Within r2SCAN, selenium-site bismuth (site 4 of 5) in In2Se5 (P1, no. 1) (1 out of 20) (remark: doubtful: it includes the strain energy of another functional's geometry) is found to have a substitution energy of 0.85 eV.
The (010) surface of LaCrSe3 (Pnma) (7.9 Å film) was studied in r2SCAN, where its electron affinity equals 4.51 eV.
A sheet of MoTe2 (P-6m2) (1 layer) was studied in HSE06, where its electron affinity equals 3.69 eV. As measured, MoTe2 (P63/mmc) has an electron affinity of 4.14 eV (film, 5.6 nm, UPS valence edge combined with the Tauc gap).
Within r2SCAN+rVV10, the (110) surface of Zr5Fe4Co (P4/mmm) (8.8 Å film) is found to have a magnetic moment of 0.47 μB/atom.
The (110) facet of Mg2RhZr (P4mm, no. 99) (6.9 Å thick film) was studied in r2SCAN, where its surface energy equals 1.26 J/m2.
The (110) surface of BaAgInP2 (C2/m) (8.1 Å film) was studied in vdW-DF-C09, where its calculated band gap equals 0.88 eV.
A (010) film of Y2CuTe (about 11 Å thick (on the ordered crystal's own axes), with Se for the outermost Te) was studied in PBEsol+SOC, where its work function equals 3.32 eV.
The (100) facet of Sc2SnZn2 (P4/mbm, no. 127) (10.2 Å thick film) was studied in r2SCAN, where its work function equals 3.51 eV.
Within HSE06, the (10-10) facet of Hf6Sn2Zn (P-62m, no. 189) (19.8 Å thick film) (remark: doubtful: it includes the strain energy of another functional's geometry) is found to have a surface energy of 1.98 J/m2.
The (100) facet of AsYZr (I4/mmm, no. 139) (4.0 Å thick film) was studied in PBEsol, where its work function equals 3.42 eV.
Within PBEsol, Ge2I8K3Rb (Amm2, no. 38) (remark: doubtful: it relaxed to a cell whose proportions differ from the given one's by over 8%) is found to have a hole mass (harmonic mean over directions) of 0.110 m_e and an energy of mixing from Rb2GeI4 and K2GeI4 in the I4/mmm structure of 0.521 meV/atom.
Within r2SCAN+D3(BJ)+SOC, the (100) facet of Al5BaZn2 (Immm, no. 71) (10.6 Å thick film) (remark: doubtful: it includes the strain energy of another functional's geometry) is found to have a surface energy of 0.88 J/m2.
InGeTe3 (P21/m) was studied in MACE-MPA-0 (machine-learned potential) (remark: doubtful: it relaxed to a cell whose proportions differ from the given one's by over 8%; without LO-TO splitting), where its highest zone-center phonon equals 178 cm-1.
ZrNb2CN2 (P-3m1) was studied in PET-OMat-S (machine-learned potential), where its lowest optical phonon at the zone centre (negative if imaginary) equals 102.7 cm⁻¹.
Within PET-OMat-S (machine-learned potential), a neutral Ge vacancy in Ni5GeSi (P4/mmm) (28-atom cell, from the pure elements) is found to have a formation energy of 3.17 eV.
A neutral N vacancy (site 2 of 3) in ScAl5N6 (P-4m2) (48-atom cell) was studied in vdW-DF-C09, where its calculated widest gap near the Fermi level equals 1.825 eV and its calculated gap between filled and empty levels equals 0.000 eV.
Within PET-OMat-S+D3(BJ) (machine-learned potential), AgAuBr4Cl2Cs2 (I4/mmm, no. 139) is found to have a bulk modulus of 16 GPa.
Ba2NiN2 (I4/mmm) was studied in BEEF-vdW, where its calculated band gap equals 0.22 eV.
Within PBEsol, La2OS2 (Cmc21, no. 36) is found to have a lowest optical phonon at the zone centre (negative if imaginary) of 76.34 cm⁻¹.
Al2LaRh (Cmcm, no. 63) was studied in MACE-MPA-0 (machine-learned potential), where its bulk modulus equals 71 GPa.
Within r2SCAN+SOC, indium-site cadmium in Hf3InN2 (P63/mmc, no. 194) (1 out of 6) is found to have a density of states within about 0.4 eV of the Fermi level of 0.437 states/eV per atom.
Within BLYP, the (010) facet of HfPdSb (Pnma, no. 62) (10.9 Å thick film) is found to have a work function of 3.62 eV.
A slab cut parallel to the (001) plane of Ge2MoSi4Ti2 (thickness t ≈ 13 Å (ordered-cell indices), Pt substitution at the outermost Si sites) was studied in PBEsol, where its mean distance to the nearest neighbour equals 2.563 Å, its height between the outermost atoms equals 11.14 Å and its distance from a replaced site to the nearest atom of the rest of the film equals 2.587 Å.
La6HfSc2 (Immm) was studied in r2SCAN, where its density equals 6.354 g/cm³, its mean distance to the nearest neighbour equals 3.443 Å, its lattice constant a equals 4.963 Å, its lattice constant b equals 10.73 Å, its lattice constant c equals 10.81 Å and its mean distance from Sc to its 12 nearest neighbours equals 3.585 Å.
Within HSE06, the (010) surface of Rb2TiBr4I2 (C2/m) (11.2 Å film) is found to have a calculated smallest direct gap of 2.415 eV.
Fe3MnSi8 (P4/mmm, no. 123) was studied in MVS, where its density of states within about 0.4 eV of the Fermi level equals 0.402 states/eV per atom, its spin polarisation near the Fermi level equals 8.52 % and its largest spin moment on one atom equals 0.718 μB.
The (110) surface of Y2NiZn (P4/mmm) (9.7 Å film) was studied in HISS (remark: doubtful: it includes the strain energy of another functional's geometry), where its surface energy equals 1.15 J/m2.
Arsenic-site sulfur (site 1 of 2) in Al4As2InSb3 (R3m, no. 160) (7.14% S-doped) was studied in r2SCAN+rVV10, where its calculated gap between filled and empty levels equals 0.000 eV.
A two-dimensional crystal of Br2CdO2Sn2 (C2/m, no. 12) (layer count 2) was studied in HSE06, where its calculated smallest direct gap equals 3.032 eV.
A neutral Ca vacancy in CaZrIr2 (P4/mmm) (32-atom cell, from the pure elements) was studied in LDA (remark: doubtful: it includes the strain energy of another functional's geometry), where its formation energy equals 3.84 eV.
YCuZn (P-62m) was studied in r2SCAN, where its density of states within about 0.2 eV of the Fermi level equals 0.648 states/eV per atom.
Within HSE06, YHfIr2 (P4/mmm) is found to have a density of states within about 0.2 eV of the Fermi level of 0.393 states/eV per atom and a mean Fermi velocity of 5.693 10⁵ m/s.